Relaxed structures from a DFT study of interstitial Mo in Sb2S3 (Pnma)

They can include metastable forms and reference structures, such as a clean host or a free molecule. Learned potentials proposed many of the starting structures, and made any amorphous part.

A periodic cell (MoS72Sb48, charge +2, atomic moments summing to 1.7 μB), relaxed in r2SCAN+rVV10:
121
Lattice="0 11.4668 -11.2231 0 -11.4668 -11.2231 -11.522 0 -11.2231" pbc="T T T"
Sb -9.567 -1.144 -28.079
S -7.75 1.481 -27.101
S -11.497 -2.285 -26.286
S -7.7 -2.262 -26.346
Sb -9.616 2.584 -25.762
S -9.579 -5.201 -25.511
S -9.63 6.263 -25.497
S -5.804 0.474 -24.565
S -9.613 0.524 -24.253
Sb -5.762 -3.175 -24.064
Sb -9.583 -3.184 -23.97
S -11.514 3.429 -23.461
S -7.612 3.398 -23.477
Sb -3.816 1.098 -23.263
S -11.5 -4.312 -22.727
S -7.632 -4.227 -22.714
S -7.709 7.155 -22.714
Sb -11.418 -10.301 -22.466
Sb -7.757 1.147 -22.503
Sb -9.52 4.528 -21.756
Sb -9.668 -6.931 -21.748
Sb -5.694 4.442 -21.643
S -9.573 -1.431 -21.362
S -5.581 -1.304 -21.324
S -2.136 -1.301 -21.349
S -9.628 10.03 -21.348
S -9.665 -9.237 -20.781
S -9.529 2.227 -20.793
Mo -3.826 0.499 -20.734
S -5.704 2.127 -20.627
S -1.994 2.172 -20.473
Sb -3.854 -2.689 -20.1
Sb -11.502 -2.551 -20.134
Sb -7.685 8.919 -20.109
S -7.76 -6.268 -19.998
S -3.842 -6.225 -19.977
Sb -7.657 -2.461 -20.021
Sb -0.007 -2.437 -19.987
S -7.595 5.11 -19.981
S -11.44 5.199 -19.997
S -3.853 5.175 -19.884
S -7.67 10.967 -18.623
S -3.849 -0.629 -18.534
S -7.68 -0.467 -18.529
S -0.043 -0.422 -18.54
Sb -7.742 -8.247 -18.416
Sb -11.462 3.203 -18.448
Sb -7.642 3.147 -18.333
Sb -0.037 3.138 -18.35
Sb -3.821 3.192 -18.299
S -9.579 -3.417 -17.855
S -5.763 8.041 -17.862
S -9.677 8.095 -17.935
S -5.791 -3.442 -17.753
S -1.919 -3.417 -17.759
S -5.799 -7.156 -17.223
S -1.878 -7.172 -17.229
S -9.633 -7.115 -17.158
S -9.559 4.325 -17.171
S -5.796 4.314 -17.082
S -1.893 4.314 -17.091
Sb -5.752 10.317 -16.893
Sb -9.659 -1.16 -16.847
Sb -5.86 -1.204 -16.691
Sb -1.875 -1.167 -16.715
Sb -3.831 6.941 -16.158
S -3.848 -9.908 -15.964
Sb -11.507 -4.557 -16.044
Sb -7.687 -4.575 -16.043
Sb -3.851 -4.57 -16.012
Sb -0.02 -4.555 -16.045
Sb -7.684 6.91 -16.032
S -11.452 1.462 -15.884
S -3.84 1.461 -15.761
S -0.012 1.467 -15.753
S -7.684 1.452 -15.742
S -7.709 -2.288 -15.062
S -3.849 9.175 -15.12
S -3.848 -2.307 -15.024
Sb -1.884 -8.826 -14.76
Sb -5.795 -8.814 -14.735
Sb -9.606 2.565 -14.521
Sb -5.752 2.573 -14.493
Sb -1.936 2.57 -14.477
S -5.784 -5.228 -14.294
S -1.899 -5.228 -14.304
S -5.786 6.279 -14.344
S -1.934 6.26 -14.341
S -1.877 -11.01 -13.358
S -9.61 0.515 -12.999
S -5.741 0.517 -12.998
S -1.938 0.512 -13
Sb -1.944 8.278 -12.867
Sb -9.644 -3.192 -12.734
Sb -5.778 -3.207 -12.729
Sb -1.918 -3.207 -12.736
S -3.82 -7.999 -12.503
S -0.076 -8.07 -12.239
S -7.691 3.42 -12.235
S -3.839 3.441 -12.227
S -3.867 7.196 -11.557
S -3.844 -4.33 -11.514
S -0.072 7.242 -11.493
Sb -7.629 1.15 -11.25
Sb -0.025 1.15 -11.265
Sb -3.835 1.174 -11.238
Sb -5.787 4.574 -10.494
Sb -1.884 4.573 -10.495
Sb -1.967 -7.03 -10.406
S -5.758 -1.466 -10.178
S -1.909 -1.467 -10.184
S -5.779 2.303 -9.491
S -1.901 2.309 -9.483
Sb -3.835 -2.557 -8.911
S -0.07 -6.348 -8.75
S -3.834 -0.51 -7.419
S -0.014 -0.521 -7.394
Sb -3.84 3.192 -7.289
S -1.92 -3.44 -6.62
Sb -1.939 -1.161 -5.655
S -0.015 -2.282 -3.856

A periodic cell (MoS72Sb48), relaxed in r2SCAN+rVV10:
121
Lattice="0 11.4668 -11.2231 0 -11.4668 -11.2231 -11.522 0 -11.2231" pbc="T T T"
Sb -9.56 -1.179 -28.046
S -7.667 1.477 -27.017
S -11.487 1.5 -26.895
S -11.496 -2.289 -26.309
S -7.697 -2.262 -26.327
Sb -9.545 2.596 -25.707
S -9.597 -5.226 -25.533
S -9.644 6.271 -25.512
S -5.758 0.506 -24.278
S -9.569 0.517 -24.223
Sb -9.618 -3.206 -24.029
Sb -5.765 -3.132 -23.964
S -11.51 3.453 -23.464
S -7.631 3.442 -23.386
S -7.678 -4.298 -22.758
S -7.717 7.234 -22.766
S -11.519 -4.281 -22.735
Sb -7.747 1.134 -22.587
Sb -3.772 1.132 -22.575
Sb -11.446 -10.235 -22.354
Sb -9.615 -6.878 -21.634
Sb -9.487 4.563 -21.579
Sb -5.759 4.875 -21.506
S -5.764 -1.578 -21.399
S -9.567 -1.465 -21.388
S -1.961 -1.463 -21.387
S -9.628 10.049 -21.372
S -9.611 2.257 -20.755
S -9.658 -9.155 -20.669
S -1.911 2.256 -20.749
Sb -7.704 -2.666 -20.172
Sb -3.824 -2.665 -20.172
S -5.764 1.584 -20.188
Sb -11.52 -2.54 -20.11
Sb -7.693 8.937 -20.127
S -7.71 -6.254 -19.9
S -3.807 -6.256 -19.904
S -11.449 5.227 -19.882
S -7.537 5.194 -19.754
S -3.999 5.198 -19.749
Mo -5.761 3.439 -19.124
S -7.67 -0.652 -18.588
S -3.859 -0.653 -18.589
S -11.503 -0.5 -18.613
S -0.026 -0.493 -18.611
S -7.676 10.953 -18.595
Sb -7.687 -8.277 -18.374
Sb -11.509 3.233 -18.319
Sb -0.01 3.236 -18.32
Sb -8.2 2.344 -18.012
Sb -3.326 2.344 -18.014
S -9.611 8.045 -17.852
S -9.615 -3.458 -17.809
S -5.766 -3.51 -17.773
S -1.916 -3.456 -17.808
S -5.764 8.028 -17.834
S -9.58 -7.15 -17.095
S -5.758 -7.17 -17.147
S -1.941 -7.149 -17.099
S -9.568 4.292 -17.117
S -1.955 4.293 -17.125
Sb -9.645 -1.169 -16.892
Sb -1.88 -1.163 -16.897
S -5.766 4.458 -16.866
Sb -5.763 -1.249 -16.793
Sb -5.765 10.295 -16.83
Sb -0.002 -4.555 -16.068
Sb -7.666 6.889 -16.095
Sb -3.876 6.888 -16.103
Sb -7.693 -4.577 -16.03
Sb -3.845 -4.574 -16.027
S -3.852 -9.994 -15.796
S -7.611 1.546 -15.687
S -3.922 1.546 -15.692
S -7.694 -2.307 -15.052
S -3.833 9.198 -15.104
S -3.839 -2.306 -15.047
Sb -5.762 3.083 -14.776
Sb -5.762 -8.902 -14.519
Sb -1.978 -8.873 -14.492
Sb -9.703 2.652 -14.352
S -5.767 -5.209 -14.277
S -1.889 -5.195 -14.289
Sb -1.816 2.648 -14.349
S -1.937 6.239 -14.307
S -5.766 6.335 -14.311
S -1.952 -10.942 -12.995
S -9.569 0.565 -12.988
S -1.961 0.561 -12.988
S -5.763 0.66 -12.997
Sb -9.634 -3.157 -12.789
Sb -1.898 -3.158 -12.789
Sb -5.766 -3.136 -12.812
Sb -1.913 8.261 -12.809
S -0.022 -8.005 -12.226
S -3.891 -8.023 -12.149
S -7.72 3.51 -12.147
S -3.8 3.507 -12.143
S -3.816 -4.233 -11.545
S -3.85 7.168 -11.537
S -0.01 7.191 -11.508
Sb -7.598 1.179 -11.293
Sb -3.928 1.171 -11.295
Sb -0.069 1.23 -11.132
Sb -2.032 -6.914 -10.373
Sb -5.76 4.571 -10.448
Sb -1.905 4.583 -10.419
S -5.767 -1.442 -10.159
S -1.901 -1.423 -10.15
S -5.763 2.313 -9.455
S -1.86 2.31 -9.448
Sb -3.837 -2.532 -8.9
Sb -0.005 8.931 -8.882
S -0.065 -6.242 -8.661
S -3.852 -0.513 -7.375
Sb -3.829 3.187 -7.155
S -1.921 -3.422 -6.634
Sb -1.967 -1.18 -5.606
Sb -0.018 -4.563 -4.836
S -0.035 1.503 -4.453
S -0.034 -2.293 -3.866

A periodic cell (MoS72Sb48, charge -2, atomic moments summing to 1.7 μB), relaxed in r2SCAN+rVV10:
121
Lattice="0 11.4668 -11.2231 0 -11.4668 -11.2231 -11.522 0 -11.2231" pbc="T T T"
S -11.493 -0.56 -29.836
Sb -9.566 -1.188 -28.065
Sb -11.456 -4.612 -27.323
S -7.79 1.471 -27.149
S -11.479 -2.321 -26.328
S -7.661 -2.306 -26.323
Sb -9.634 2.477 -25.78
S -9.579 -5.206 -25.54
S -9.608 6.306 -25.55
S -5.865 0.378 -24.612
S -9.605 0.492 -24.31
Sb -9.607 -3.153 -24.053
Sb -5.762 -3.177 -23.976
S -7.712 3.495 -23.726
S -11.511 -8.059 -23.622
S -11.495 3.458 -23.441
Sb -3.938 0.117 -22.968
S -7.707 -4.282 -22.766
S -11.508 7.226 -22.784
S -7.734 7.304 -22.82
Sb -11.243 1.159 -22.535
Sb -6.929 1.446 -22.444
Sb -5.944 4.703 -22.224
Sb -9.573 -6.92 -21.749
Sb -9.644 4.564 -21.677
Mo -4.42 2.531 -21.639
S -5.802 -1.553 -21.359
S -1.871 -1.502 -21.381
S -9.639 -1.431 -21.406
S -9.596 10.061 -21.412
S -1.994 2.212 -20.961
S -9.675 -9.2 -20.828
S -9.484 2.308 -20.742
S -3.911 4.777 -20.235
Sb -7.668 8.928 -20.188
Sb -7.769 -2.589 -20.091
Sb -3.82 -2.632 -20.092
S -7.52 5.16 -20.115
Sb -11.455 8.89 -20.148
S -7.737 -6.273 -20.009
S -3.855 -6.216 -19.976
S -11.479 5.227 -19.962
S -5.559 1.759 -19.643
S -3.744 -0.603 -18.609
S -7.746 -0.55 -18.618
Sb -7.49 3.177 -18.564
S -7.686 10.929 -18.637
Sb -7.721 -8.303 -18.433
Sb -3.772 3.033 -18.27
Sb -11.449 3.212 -18.324
Sb -0.06 3.285 -18.322
S -9.658 -3.418 -17.852
S -5.774 -3.436 -17.913
S -1.891 -3.492 -17.849
S -9.562 7.992 -17.821
S -5.764 8.027 -17.846
S -5.824 -7.155 -17.243
S -9.617 -7.107 -17.218
S -1.932 -7.123 -17.231
S -5.629 4.317 -17.198
S -9.669 4.391 -17.107
S -1.745 4.507 -17.016
Sb -5.778 -1.178 -16.916
Sb -1.864 -1.211 -16.875
Sb -9.658 -1.137 -16.874
Sb -5.749 10.31 -16.894
Sb -3.806 -4.574 -16.102
Sb -7.731 -4.55 -16.069
Sb -7.667 6.901 -16.086
Sb -3.852 6.927 -16.053
S -3.829 -9.92 -15.9
S -11.454 1.497 -15.873
S -7.595 1.459 -15.886
S -0.089 1.459 -15.905
S -3.829 1.447 -15.81
S -7.679 -2.261 -15.135
S -3.856 -2.305 -15.131
S -3.857 9.215 -15.103
Sb -9.569 2.593 -14.69
Sb -5.73 -8.832 -14.628
Sb -1.999 -8.802 -14.489
Sb -5.763 2.532 -14.53
Sb -1.899 2.554 -14.534
S -5.797 -5.187 -14.357
S -1.93 -5.185 -14.349
S -5.746 6.273 -14.3
S -1.937 6.315 -14.293
S -1.883 -10.976 -13.234
S -9.531 0.54 -13.116
S -5.726 0.528 -13.031
S -1.886 0.55 -13.005
Sb -9.639 -3.096 -12.855
Sb -5.769 -3.135 -12.877
Sb -1.922 -3.126 -12.857
Sb -1.94 8.347 -12.766
S -3.895 -7.963 -12.644
S -7.65 3.461 -12.272
S -3.819 3.47 -12.234
S -3.831 -4.206 -11.589
S -0.021 -4.247 -11.587
S -3.829 7.179 -11.53
Sb -0.01 -10.3 -11.372
Sb -7.685 1.167 -11.353
Sb -3.717 1.213 -11.226
Sb -1.841 -6.912 -10.544
Sb -5.765 4.548 -10.514
Sb -1.914 4.566 -10.475
S -5.762 -1.418 -10.202
S -1.946 -1.401 -10.2
S -5.764 2.311 -9.498
S -1.937 2.322 -9.468
Sb -3.844 -2.534 -8.968
Sb -0.024 -2.513 -8.938
S -0.032 -6.236 -8.809
S -3.858 -0.525 -7.42
S -0.028 -0.5 -7.402
Sb -3.822 3.198 -7.277
S -1.938 -3.413 -6.596
Sb -1.928 -1.144 -5.604
Sb -0.081 -4.54 -4.863
S -0.053 -2.228 -3.881

A periodic cell (MoS72Sb48, charge -4, atomic moments summing to 1.6 μB), relaxed in r2SCAN+rVV10 with forces of up to 0.11 eV/Å left:
121
Lattice="0 11.4668 -11.2231 0 -11.4668 -11.2231 -11.522 0 -11.2231" pbc="T T T"
S -11.417 -0.403 -29.929
Sb -9.402 -1.256 -27.951
Sb -11.442 -4.534 -27.342
S -7.779 1.484 -27.076
S -7.665 -2.203 -26.302
S -11.354 -2.409 -26.061
Sb -9.532 2.793 -25.872
S -9.518 -5.327 -25.486
S -9.577 6.349 -25.439
S -5.89 0.516 -24.42
S -9.696 0.58 -24.324
Sb -9.672 -3.222 -24.159
Sb -5.905 -2.962 -23.748
S -7.712 3.492 -23.609
S -11.508 -4.263 -22.754
Sb -3.945 1.154 -22.673
S -7.653 7.244 -22.743
S -7.638 -4.345 -22.64
Sb -7.739 1.202 -22.61
Sb -9.506 4.563 -21.793
Sb -5.646 4.64 -21.655
Sb -9.782 -6.932 -21.578
S -6.054 -1.416 -21.593
S -9.374 10.097 -21.53
S -9.681 -1.413 -21.392
S -2.052 -1.216 -21.148
S -1.941 2.16 -21.109
S -5.701 2.279 -20.966
S -9.716 -9.309 -20.874
S -9.556 2.333 -20.779
Sb -3.393 -3.292 -20.458
Sb -7.741 -2.659 -20.378
Sb -7.657 8.852 -20.393
S -3.897 -6.229 -19.992
S -7.524 5.207 -19.994
S -11.477 5.252 -20.019
S -7.896 -6.303 -19.933
S -3.782 5.091 -19.936
Mo -2.142 0.516 -19.259
S -4.471 -0.034 -18.997
S -11.504 -0.557 -18.609
S -7.741 -0.566 -18.609
S -7.642 10.869 -18.572
Sb -11.514 3.215 -18.498
Sb -7.782 -8.279 -18.223
Sb -7.582 3.249 -18.248
Sb -3.869 2.379 -18.142
Sb -0.39 2.417 -18.098
S -5.708 -3.416 -17.795
S -9.658 8.016 -17.789
S -5.692 7.976 -17.757
S -9.638 -3.483 -17.728
S -1.871 -3.311 -17.676
S -5.767 -7.116 -17.226
S -1.908 -7.137 -17.242
S -9.617 4.352 -17.247
Sb -5.768 -1.093 -16.997
Sb -1.629 -0.877 -16.961
S -1.956 4.131 -16.994
S -9.379 -7.057 -16.856
Sb -9.556 -1.15 -16.917
Sb -5.761 10.308 -16.936
S -6.101 4.507 -16.804
Sb -3.776 -4.472 -16.086
Sb -11.452 -4.607 -16.039
Sb -7.644 -4.538 -15.992
Sb -7.565 6.795 -16.003
Sb -3.882 6.868 -16.049
S -3.893 -9.954 -15.92
S -11.45 1.494 -15.916
S -7.619 1.472 -15.844
S -3.856 1.416 -15.732
S -0.085 1.445 -15.703
S -7.656 -2.241 -15.001
S -3.782 9.155 -15.043
S -3.839 -2.303 -14.922
Sb -1.982 2.775 -14.654
Sb -5.725 -8.852 -14.553
Sb -1.905 -8.921 -14.566
Sb -9.635 2.589 -14.553
Sb -5.87 2.662 -14.485
S -5.731 -5.212 -14.275
S -1.914 -5.231 -14.301
S -1.926 6.281 -14.229
S -5.753 6.358 -14.232
S -1.936 -11.045 -13.251
S -9.506 0.503 -13.155
Sb -1.907 8.501 -13.183
S -5.704 0.541 -13.052
Sb -5.638 -3.085 -12.975
S -1.952 0.616 -13.036
Sb -1.894 -3.181 -12.891
Sb -9.456 -2.977 -12.715
S -3.861 -8.113 -12.562
S -0.004 -8.15 -12.509
S -7.693 3.441 -12.304
S -0.013 3.545 -12.253
S -3.897 3.523 -12.217
S -3.871 7.292 -11.557
S -0.022 7.354 -11.567
Sb -0.01 -10.385 -11.479
S -3.817 -4.192 -11.536
Sb -0.013 1.221 -11.387
Sb -7.764 1.17 -11.251
Sb -3.881 1.211 -11.328
Sb -5.911 4.521 -10.497
Sb -1.932 4.601 -10.508
Sb -1.952 -6.77 -10.334
S -5.675 -1.383 -10.162
S -1.901 -1.402 -10.146
S -5.832 2.285 -9.479
S -1.929 2.375 -9.491
Sb -0.462 8.338 -9.266
Sb -3.81 -2.594 -9.009
Sb -0.018 -2.58 -8.96
S -0.131 -6.411 -8.683
S -3.812 -0.562 -7.407
Sb -3.855 3.205 -7.217
S -1.899 -3.48 -6.566
Sb -1.931 -1.188 -5.66
S -0.054 -2.326 -3.778

A periodic cell (MoS72Sb48, charge +6), relaxed in r2SCAN+rVV10:
121
Lattice="0 11.4668 -11.2231 0 -11.4668 -11.2231 -11.522 0 -11.2231" pbc="T T T"
Sb -11.489 3.25 -29.48
Sb -9.43 -1.241 -28.011
S -7.655 1.398 -26.942
S -7.779 -2.224 -26.386
Sb -9.6 2.51 -25.658
S -9.658 -5.17 -25.575
S -9.614 0.489 -24.16
S -5.674 0.494 -24.197
Sb -5.929 -3.173 -23.996
Sb -9.669 -3.222 -23.935
S -11.51 3.421 -23.419
S -7.641 3.391 -23.431
S -11.309 7.164 -22.768
S -7.794 -4.331 -22.708
S -7.562 7.139 -22.71
Sb -11.494 -10.321 -22.638
Sb -3.898 1.162 -22.603
Sb -7.73 1.181 -22.354
Sb -9.558 4.518 -21.713
Sb -9.614 -6.937 -21.628
Sb -5.737 4.53 -21.637
S -1.915 -1.665 -21.549
S -9.65 -1.51 -21.376
S -5.804 -1.553 -21.306
S -9.546 9.924 -21.304
S -9.641 -9.227 -20.696
S -5.706 2.238 -20.707
S -9.561 2.258 -20.678
Sb -3.984 -3.076 -20.584
Sb -11.363 8.399 -20.573
S -1.917 2.425 -20.309
Sb -7.765 -2.657 -20.08
Mo -1.919 0.187 -20.127
Sb -7.585 8.812 -20.091
S -3.884 -6.244 -19.962
S -11.468 5.226 -19.96
S -7.701 -6.264 -19.912
S -7.647 5.196 -19.918
S -3.836 5.239 -19.887
S -3.584 -0.241 -18.826
S -0.252 -0.236 -18.827
S -7.77 -0.538 -18.628
S -7.579 10.926 -18.627
Sb -7.702 -8.264 -18.392
Sb -11.511 3.213 -18.41
Sb -7.65 3.207 -18.386
Sb -3.864 3.256 -18.258
S -1.919 -3.498 -17.872
S -5.723 -3.416 -17.922
S -9.63 8.051 -17.915
S -9.664 -3.431 -17.781
S -5.69 8.031 -17.775
S -1.919 -7.156 -17.152
S -5.781 -7.191 -17.101
S -9.564 -7.121 -17.062
S -9.571 4.275 -17.103
S -5.79 4.348 -17.058
Sb -9.65 -1.086 -16.989
S -1.916 4.333 -17.035
Sb -5.7 10.38 -16.991
Sb -5.932 -1.246 -16.786
Sb -1.916 -1.387 -16.67
Sb -0.051 -4.608 -16.152
Sb -11.483 -4.587 -16.084
Sb -7.603 -4.585 -16.075
Sb -3.783 -4.608 -16.149
Sb -7.741 6.876 -16.07
Sb -3.878 6.882 -16.091
S -3.833 -10.005 -15.851
S -3.839 1.455 -15.76
S 0.001 1.456 -15.756
S -7.697 1.396 -15.72
S -3.795 -2.276 -15.159
S -0.035 -2.277 -15.159
S -7.584 -2.222 -15.16
S -3.813 9.127 -14.959
Sb -5.748 -8.911 -14.576
Sb -1.919 -8.91 -14.601
Sb -9.609 2.555 -14.583
Sb -1.921 2.545 -14.501
S -1.919 -5.203 -14.372
Sb -5.758 2.509 -14.435
S -9.47 -5.155 -14.313
S -5.701 -5.169 -14.35
S -1.913 6.214 -14.278
S -5.882 6.306 -14.309
Sb -1.917 8.455 -13.325
S -1.92 -10.986 -13.097
S -9.688 0.498 -12.978
S -1.92 0.504 -12.979
S -5.747 0.488 -12.938
Sb -9.432 -3.171 -12.772
Sb -1.918 -3.193 -12.783
Sb -5.687 -3.214 -12.714
S -3.731 -8.011 -12.151
S -7.718 3.394 -12.201
S -3.847 3.425 -12.192
S -0.098 -8.011 -12.149
S -4.038 7.163 -11.56
S -3.763 -4.358 -11.509
S -0.075 -4.363 -11.506
Sb -3.828 1.132 -11.24
Sb -0.024 1.137 -11.223
Sb -7.648 1.189 -11.114
Sb -5.804 4.519 -10.491
Sb -1.922 4.525 -10.507
Sb -1.911 -6.71 -10.445
S -5.704 -1.505 -10.158
S -1.92 -1.477 -10.196
S -5.801 2.259 -9.456
S -1.916 2.32 -9.441
Sb -3.798 -2.616 -8.936
Sb -0.037 -2.618 -8.939
S 0.001 -6.228 -8.66
S -3.782 -0.523 -7.438
S -0.052 -0.527 -7.437
Sb -3.847 3.214 -7.178
S -1.919 -3.48 -6.515
Sb -1.915 -1.138 -5.698
S 0 1.464 -4.634
S -0.019 -2.336 -3.743

A periodic cell (MoS72Sb48, charge -3, atomic moments summing to 0.9 μB), relaxed in r2SCAN+rVV10:
121
Lattice="0 11.4668 -11.2231 0 -11.4668 -11.2231 -11.522 0 -11.2231" pbc="T T T"
S -11.486 -0.391 -29.98
Sb -9.369 -1.257 -27.877
Sb -11.45 -4.572 -27.355
S -7.688 1.452 -27.07
S -7.658 -2.229 -26.334
S -11.319 -2.419 -26.135
Sb -9.599 2.626 -25.694
S -9.543 -5.385 -25.548
S -9.563 6.25 -25.509
S -5.888 0.516 -24.35
S -9.649 0.514 -24.289
Sb -9.653 -3.303 -24.184
Sb -5.941 -2.955 -23.768
S -7.743 3.466 -23.525
S -7.61 7.185 -22.795
S -11.487 7.402 -22.754
Sb -11.479 -10.401 -22.657
S -7.65 -4.4 -22.696
Sb -7.733 1.133 -22.568
Sb -3.956 1.086 -22.605
Sb -9.409 4.589 -21.751
Sb -5.596 4.521 -21.681
Sb -9.802 -6.96 -21.555
S -6.072 -1.441 -21.622
S -9.693 -1.462 -21.458
S -9.442 10.048 -21.382
S -1.926 -1.325 -21.135
S -1.897 2.094 -20.996
S -5.727 2.193 -20.88
S -9.728 -9.304 -20.821
S -9.651 2.36 -20.754
Sb -3.249 -3.449 -20.479
Sb -7.754 -2.644 -20.352
Sb -11.403 8.891 -20.218
Sb -7.598 8.894 -20.135
S -7.59 5.183 -20.008
S -7.831 -6.334 -19.948
S -3.804 5.032 -19.928
S -3.98 -6.267 -19.841
S -11.511 5.357 -19.822
Mo -2.23 0.483 -19.215
S -4.278 -0.498 -18.972
S -11.497 -0.587 -18.65
S -7.737 -0.592 -18.665
S -7.583 10.895 -18.552
Sb -7.661 3.19 -18.264
Sb -7.818 -8.342 -18.196
Sb -0.446 2.484 -17.961
Sb -3.746 2.494 -17.948
S -9.634 8.098 -17.896
S -9.637 -3.526 -17.776
S -5.777 -3.444 -17.834
S -1.821 -3.311 -17.809
S -5.689 7.964 -17.793
S -5.771 -7.199 -17.182
S -1.957 -7.219 -17.176
S -9.678 4.28 -17.241
S -2.063 4.154 -17.069
S -9.475 -7.123 -16.971
Sb -9.544 -1.177 -16.964
Sb -5.769 -1.133 -16.922
Sb -1.692 -0.931 -16.916
S -6.142 4.492 -16.898
Sb -5.695 10.261 -16.848
Sb -3.776 -4.449 -16.212
Sb -11.408 -4.646 -16.082
Sb -7.592 -4.583 -16.127
Sb -7.495 6.696 -16.082
Sb -3.822 6.847 -16.019
S -3.9 -10.018 -15.867
S -11.506 1.435 -15.876
S -7.698 1.413 -15.898
S -3.896 1.36 -15.652
S -0.07 1.404 -15.657
S -7.673 -2.325 -15.061
S -3.83 -2.244 -15.123
S -3.769 9.143 -15.082
Sb -5.756 -8.889 -14.6
Sb -9.623 2.504 -14.606
Sb -1.889 -8.973 -14.481
S -5.666 -5.222 -14.388
S -1.896 -5.215 -14.411
Sb -5.841 2.548 -14.409
S -5.755 6.324 -14.288
Sb -1.965 2.666 -14.197
S -1.923 6.22 -14.242
S -1.954 -11.082 -13.173
S -9.508 0.458 -13.132
Sb -1.795 8.388 -13.071
S -5.787 0.484 -12.997
Sb -5.695 -3.194 -12.933
Sb -1.909 -3.218 -12.898
Sb -9.469 -3.146 -12.865
S -1.958 0.532 -12.945
S -0.009 -8.168 -12.45
S -3.848 -8.135 -12.381
S -3.912 3.44 -12.363
S -0.025 3.46 -12.402
S -7.713 3.418 -12.242
S -3.805 -4.292 -11.585
S -0.029 -4.31 -11.594
S -3.926 7.306 -11.606
Sb -7.693 1.13 -11.276
Sb -0.084 1.307 -11.187
Sb -3.83 1.303 -11.127
Sb -5.996 4.539 -10.494
Sb -1.919 -6.825 -10.27
S -1.917 -1.46 -10.199
S -5.696 -1.445 -10.157
Sb -1.96 5.267 -10.162
S -1.942 2.451 -9.581
S -5.81 2.27 -9.514
Sb -3.8 -2.614 -8.974
Sb -0.018 -2.605 -8.99
S -0.097 -6.375 -8.635
S -3.782 -0.593 -7.399
Sb -0.063 3.183 -7.3
Sb -3.857 3.089 -7.125
S -1.877 -3.506 -6.594
Sb -1.91 -1.231 -5.661
S -0.014 -2.394 -3.785

A periodic cell (MoS72Sb48, charge -1, atomic moments summing to 0.8 μB), relaxed in r2SCAN+rVV10:
121
Lattice="0 11.4668 -11.2231 0 -11.4668 -11.2231 -11.522 0 -11.2231" pbc="T T T"
S -11.501 -0.534 -29.845
Sb -9.558 -1.164 -28.088
Sb -11.478 -4.578 -27.327
S -7.768 1.483 -27.165
S -11.485 -2.308 -26.336
S -7.661 -2.288 -26.335
Sb -9.63 2.493 -25.8
S -9.581 -5.202 -25.558
S -9.61 6.3 -25.556
S -5.832 0.381 -24.658
S -9.597 0.511 -24.321
Sb -9.596 -3.157 -24.058
Sb -5.763 -3.176 -23.993
S -7.671 3.471 -23.75
S -11.498 -8.053 -23.63
S -11.487 3.458 -23.479
Sb -3.915 0.128 -23.005
S -7.701 -4.282 -22.775
S -11.518 7.232 -22.783
S -7.72 7.294 -22.821
Sb -11.223 1.178 -22.54
Sb -6.914 1.395 -22.501
Sb -5.828 4.664 -22.404
Sb -9.572 -6.923 -21.78
Mo -4.396 2.483 -21.602
Sb -9.548 4.62 -21.632
S -5.807 -1.536 -21.385
S -1.878 -1.473 -21.389
S -9.629 -1.423 -21.421
S -9.594 10.065 -21.423
S -2.015 2.227 -21.045
S -9.68 -9.189 -20.822
S -9.458 2.334 -20.748
S -3.882 4.737 -20.224
Sb -11.46 8.916 -20.156
Sb -7.667 8.924 -20.192
Sb -7.763 -2.569 -20.105
Sb -3.827 -2.595 -20.111
S -7.559 5.24 -20.081
S -7.731 -6.26 -20.012
S -3.837 -6.202 -19.988
S -11.458 5.254 -19.979
S -5.534 1.752 -19.778
S -7.683 10.94 -18.652
S -3.768 -0.578 -18.6
S -7.736 -0.538 -18.617
Sb -7.725 -8.3 -18.467
Sb -7.572 3.297 -18.519
Sb -11.418 3.216 -18.447
Sb -0.076 3.284 -18.333
Sb -3.764 3.069 -18.205
S -1.896 -3.467 -17.856
S -9.656 -3.415 -17.854
S -5.775 -3.435 -17.905
S -5.763 8.035 -17.864
S -9.564 8.02 -17.84
S -5.817 -7.172 -17.256
S -1.884 -7.146 -17.262
S -9.643 -7.111 -17.237
S -9.574 4.368 -17.178
S -5.64 4.357 -17.189
S -1.809 4.501 -17.05
Sb -5.779 -1.182 -16.893
Sb -1.868 -1.187 -16.878
Sb -9.643 -1.139 -16.889
Sb -5.742 10.311 -16.906
Sb -3.82 -4.561 -16.122
Sb -7.729 -4.549 -16.079
Sb -7.671 6.921 -16.1
Sb -3.853 6.939 -16.061
S -3.801 -9.939 -15.948
S -11.469 1.52 -15.872
S -7.601 1.486 -15.88
S -0.086 1.486 -15.896
S -3.83 1.463 -15.786
S -7.687 -2.265 -15.135
S -3.853 -2.299 -15.132
S -3.855 9.226 -15.116
Sb -5.733 -8.826 -14.711
Sb -1.918 -8.813 -14.657
Sb -9.547 2.582 -14.611
Sb -5.754 2.545 -14.519
Sb -1.892 2.563 -14.477
S -5.794 -5.173 -14.371
S -1.925 -5.183 -14.366
S -5.75 6.279 -14.313
S -1.943 6.316 -14.299
S -1.869 -10.95 -13.264
S -9.516 0.525 -13.123
S -5.72 0.544 -13.013
S -1.885 0.534 -13.005
Sb -9.636 -3.113 -12.852
Sb -5.768 -3.117 -12.878
Sb -1.91 -3.131 -12.866
Sb -1.941 8.348 -12.778
S -3.948 -7.91 -12.582
S -7.657 3.455 -12.27
S -3.805 3.467 -12.23
S -3.832 -4.195 -11.596
S -0.01 -4.246 -11.59
S -3.832 7.192 -11.532
Sb -0.016 -10.309 -11.414
Sb -7.674 1.172 -11.316
Sb -3.707 1.201 -11.237
Sb -1.83 -6.854 -10.528
Sb -5.748 4.581 -10.482
Sb -1.881 4.56 -10.533
S -5.755 -1.419 -10.21
S -1.942 -1.402 -10.213
S -5.765 2.321 -9.497
S -1.911 2.341 -9.464
Sb -3.838 -2.54 -8.975
Sb -0.018 -2.502 -8.953
S -0.034 -6.232 -8.805
S -3.848 -0.524 -7.434
S -0.017 -0.493 -7.414
Sb -3.805 3.196 -7.322
S -1.929 -3.417 -6.612
Sb -1.928 -1.15 -5.628
Sb -0.07 -4.529 -4.858
S -0.047 -2.235 -3.882
